Simulation summary

The (110) facet of monoclinic InGa2AlSe6 (C2/c, no. 15) (t_film = 8.4 Å) was studied in HSE06, where its specific surface energy equals 0.22 J/m^2.

A ruthenium-on-niobium substitution in tetragonal KNaLaNbO5 (P4/nmm, no. 129) (substitution level 1/4) was studied in PBEsol (remark: doubtful: the cell isn't fully relaxed), where its total magnetic moment per cell equals 3 μ_B and its highest spin moment of any atom equals 1.477 μ_B.

Within r2SCAN+rVV10, a two-dimensional (2D) nanosheet of monoclinic YFeF6 (C2/m, no. 12) (number of layers: 2) is found to have a highest spin moment of any atom of 4.127 μ_B.

An arsenic-on-selenium substitution (site 3 of 10) in a sheet of Hf2Sn2PtSe10 (5% As substitution) was studied in HSE12, where its WF equals 6.08 eV.

orthorhombic Sn2Ge3C (Imm2, no. 44) was studied in PBEsol, where its mean atomic volume equals 21.9 Å³ per atom.

The (100) facet of monoclinic IrCu (C2/m, no. 12) (t_film = 4.3 Å) was studied in HSE06 (remark: doubtful: the average over energy may be far from the value at the Fermi level itself, and can even change the other way), where its average DOS within approximately ±0.2 eV of the Fermi level equals 0.766 states/eV per atom.

Within r²SCAN, orthorhombic Zr6AlGaN2 (Amm2, no. 38) is found to have a formation energy from the elements of -1.17 eV per atom.

Within SOGGA, tetragonal Ra2MgF6 (I4/mmm, no. 139) (remark: doubtful: it includes the strain energy of another functional's geometry) is found to have a formation energy from the elements of -3.66 eV per atom.

Within PBEsol, the (010) facet of orthorhombic Ca2NiCuSn4 (Amm2, no. 38) (t_film = 6.5 Å) is found to have a WF of 3.80 eV.

Within r²SCAN, tetragonal In3GaSb4 (P-4m2, no. 115) is found to have a length of lattice vector a of 4.602 Å and a unit-cell parameter c of 12.75 Å.

The (110) surface of Pb2SeTe (P2/m) (11.5 Å film) was studied in HSE06, where its computed Eg equals 1.06 eV. Experimentally, bulk PbSe0.5Te0.5 (alloy, Fm-3m) has a band gap of 0.3 eV (300 K, optical gap).

Within LDA, trigonal Ti2CoNi2Si4 (P3m1, no. 156) is found to have an average DOS within approximately ±0.4 eV of the Fermi level of 0.368 states/eV per atom.